{"compound": "rock-salt titanium mononitride", "space_group": "Fm-3m", "system": "(001) plane strained biaxially by -1.5%", "method": "MEAM (force field)", "V/N [Å^3/atom]": 9, "measured": "unstrained TiN (Fm-3m): volume 9.49 Å³/atom (diffraction)"}
{"compound": "orthorhombic Hf2SiGe", "space_group": "Pmmm", "system": "at the lattice parameters of Ti2SiGe", "method": "DFT (r2SCAN)", "density of electronic states g(E) within roughly 0.2 eV on either side of the Fermi level [states/eV per atom]": 0.323}
{"compound": "hexagonal CoAg", "space_group": "P-6m2", "system": "↑↓↑↓ spin stacking of (10-11) planes", "method": "revPBE", "density of electronic states g(E) within roughly 0.4 eV on either side of the Fermi level [states/eV per atom]": 1.418, "maximum local spin moment [μ_B]": 1.591}
{"compound": "AuIn2Sn2", "space_group": "I4/mmm", "method": "AM05", "density of electronic states g(E) within roughly 0.2 eV on either side of the Fermi level [states/eV per atom]": 0.423}
{"compound": "Ni2SeTe", "system": "isolated sheet, uniaxial ε = -1.2% along the shortest lattice translation", "method": "rSCAN", "density of electronic states g(E) within roughly 0.2 eV on either side of the Fermi level [states/eV per atom]": 0.855}
{"compound": "monoclinic Ta2TiC3", "space_group": "C2/m", "system": "-4.5% uniaxial deformation along [100]", "method": "SCAN", "density of electronic states g(E) within roughly 0.4 eV on either side of the Fermi level [states/eV per atom]": 0.276}
{"compound": "trigonal ZrTiS4", "space_group": "P-3m1", "method": "PBE+D3(BJ)", "remark": "without LO-TO splitting", "highest optical phonon frequency at Γ [1/cm]": 368}
{"compound": "trigonal Hf2SSe3", "space_group": "P-3m1", "system": "(0001) plane strained biaxially by -1%", "method": "PBE+D3(BJ)", "out-of-plane strain ε_⊥ for the (0001) orientation [%]": 0.381}
{"compound": "wurtzite ZnS", "space_group": "P63mc", "method": "hybrid DFT (HSE06)", "calculated direct band gap [eV]": 3.304, "measured": "band gap 3.87 eV"}
{"compound": "trigonal Ga3AlN4", "space_group": "P3m1", "system": "ε = +1.6% along [0001], all other strain components zero", "method": "DFT (PBEsol)", "directionally averaged hole effective mass (harmonic mean) [mₑ]": 0.504, "strain energy per atom [meV atom⁻¹]": 3.254, "uniaxial tensile stress (negative in compression) [GPa]": 6.000}
{"compound": "rhombohedral Sc3InN4", "space_group": "R-3m", "method": "PW91", "calculated band gap [eV]": 0.7}
{"compound": "ferroelectric LiNbO3", "space_group": "R3c", "method": "DFT (PBEsol)", "ρ_calc [g/cm^3]": 4.667, "mean NN distance [Å]": 1.917, "lattice parameter along the a axis [Å]": 5.134, "unit-cell edge length c [Å]": 13.83, "min. NN distance for Nb [Å]": 1.884, "measured": "density 4.64 g/cm³ (trigonal 3m, single crystal), a = 5.148 Å (single crystal)"}
{"compound": "orthorhombic PbSi2C3", "space_group": "Imm2", "system": "+1.6% uniaxial deformation along [010]", "method": "PBE0@PBE", "calculated direct band gap [eV]": 2.001}
{"compound": "HfNb2N3", "space_group": "P4/mmm", "method": "PET-OMAD-S (machine-learned potential)", "V/N [Å^3/atom]": 11}
{"compound": "CoNi4Cu5", "space_group": "P-6m2", "system": "at 5 GPa", "method": "DFT (PBEsol)", "density of electronic states g(E) within roughly 0.2 eV on either side of the Fermi level [states/eV per atom]": 0.888, "spin polarization near the Fermi level [%]": -24.10, "maximum local spin moment [μ_B]": 1.546}
{"compound": "PbPS3", "system": "isolated sheet, under an in-plane biaxial strain of +2%", "method": "DFT (PBE)", "electron affinity χ [eV]": 4.3}